crystal  space group  case  experiment  theory  remark  mean atomic volume [Å³/atom]
Ti2MoZr6N3  C2/m  -  -  r2SCAN+rVV10  -  16.7
In7As2Sb5  R3m  -  -  r2SCAN meta-GGA  -  33.3
Cd4SnS5  I4/mmm  -  -  r2SCAN meta-GGA  -  21.1
HfSSe  P-3m1  -  -  r2SCAN+rVV10  -  23.8
Mo3Rh2Pt  P4/mmm  -  -  HSE12s  -  14.4
Nb4Rh  R-3m  -  -  r2SCAN+SOC  -  17.1
CuC2N2O2  P-1  -  -  HSE06+D3(BJ)  not the ground state  12.9
Cs3CuF6  P-1  pressure: 6 GPa  -  r2SCAN+D3(BJ)-ATM  -  18.0
LaPdInGa2  I-4m2  -  -  r2SCAN+SOC  -  21.0
PtAg3  P4/mmm  -  -  HISS  -  16.8
Ta3Rh5  Cmmm  -  -  TM  -  15.1
Cd2ZnO3  Cc  -  -  r2SCAN50  -  14.2
ordered In0.8Al0.2P0.8Sb0.2  Imm2  +0.75% uniaxial strain parallel to [010]  -  GFN1-xTB (tight binding)  -  26.5
cadmium selenide  R-3m  -  CdSe (P63mc): volume = 28.05 Å³/atom (diffraction)  DFT-LDA  -  26.3
Pb6S5  C2/m  -1% biaxial strain in the (001) plane  -  HISS  -  27.3
TaSiSb  P4/nmm  -  -  r2SCAN+SOC  -  18.2